DFT results

1. Sc4Se7Sn (P-3m1): DFT (LDA) hole eff. mass (directional harmonic avg.) 0.596 mₑ, modulus of rigidity (Hill average) 21.49 GPa, Hill Young's modulus E_H 54.56 GPa, elastic stiffness coefficient c11 99.10 GPa, elastic stiffness coefficient c12 28.08 GPa
2. CGa3GeN3 (Pm), at 1.5 gigapascals: DFT-PBEsol static k value 10.8
3. Be2Ge2P3Sb (C2): DFT-HSE06 volume 19.1 Å3/atom
4. zirconium silicate (I4_1/amd), +4.5% biaxial strain in (110), no Poisson relaxation: DFT-r2SCAN (remark: without LO-TO splitting) highest optical phonon frequency at Γ 889 cm^-1; vs measured: unstrained ZrSiO4 (zircon, tetragonal, I41/amd): highest zone-centre phonon 1008 cm⁻¹ (Raman spectroscopy)
5. Al3As2InN2 (P3m1), under +1.2% shear between [1-100] and [11-20]: MACE-MPA-0 (machine-learned potential) minimum optical phonon frequency ω_min at the Γ point (imaginary modes negative) 58.38 cm^-1
6. Co2LaZr (P4/mmm): MACE-MPA-0 (machine-learned potential) elastic stiffness coefficient c44 8.41 GPa, Poisson's ratio ν_H in the Hill approximation 0.397
7. Pd4InGaAl4 (C2/m), at 6 GPa: MACE-MPA-0 (machine-learned potential) volume 16.3 Å3/atom
8. HfIrRh2 (P4/mmm): DFT-r2SCAN Fermi velocity averaged over the Fermi surface 4.763 10⁵ m/s, intraband plasma frequency ω_p (isotropic average) 6.195 eV, bare in-plane plasma frequency ω_p,ab 5.992 eV, intraband plasma energy for polarisation parallel to the c axis 6.583 eV, direction-averaged ρλ 7.713 10⁻¹⁶ Ω m², resistivity–mean free path product in the basal plane 8.226 10⁻¹⁶ Ω m²
9. 3R-WS2 (R3m), +3.6% uniaxial strain along [11-20], other dimensions held: rMS-RPBEl calculated direct band gap 1.647 eV; vs measured: unstrained WS2 (3R, R3m): smallest direct gap 2.06 eV (77 K, A exciton transition energy, exciton binding not added)
10. Cu3InO6Y2 (C2/m): LDA+U (remark: doubtful: it includes the strain energy of another functional's geometry) mixing energy relative to YCuO2 and InCuO2 in the R-3m structure 27.05 meV/atom
11. A15 triniobium tin (Pm-3n), ε_[001] = +0.8%, uniaxial: DFT-PBEsol volume 18.2 Å3/atom; vs measured: unstrained Nb3Sn (Pm-3n): volume 18.33 Å³/atom (diffraction)
12. HgTe5Zn4 (R3m), ε_[1-100] = +3%, uniaxial: DFT-PBEsol E_strained − E_unstrained 4.636 meV/atom, uniaxial stress σ (positive in tension) 1.718 GPa
13. MgRhZn (Amm2), +1% (100) biaxial strain: DFT-PBEsol volume 14.6 Å3/atom
14. AsAuSi (R3m): DFT-r2SCAN volume 22.6 Å3/atom
15. NaHgSbS4 (I-4): DFT (LDA) electron effective mass m* 0.34 mₑ
16. ditungsten nitride (R-3m), at 8 gigapascals: WC (remark: without LO-TO splitting) highest optical phonon frequency at Γ 655 cm^-1